Simulation summary

trigonal Zn2HgS2Te (No. 156) by DFT-LDA -> calculated band gap 0.00 eV
GaSb, +1.5% (001) biaxial strain by PBE0 (remark: doubtful: the run may have ended in a false, metastable or unconverged electronic or spin state) -> calculated band gap 0.00 eV [experiment: unstrained GaSb (zincblende, F-43m): band gap 0.7 eV (300 K)]
monoclinic Ag3Au2InSn2 (No. 6), -1.6% uniaxial strain parallel to [001] by DFT (PBEsol) -> calculated band gap 0.00 eV
AgBiSe2 (P3m1) by HSE06@PBE -> calculated band gap 1.78 eV [experiment: AgBiSe2 (P-3m1): band gap 0.6 eV (at an unstated temperature)]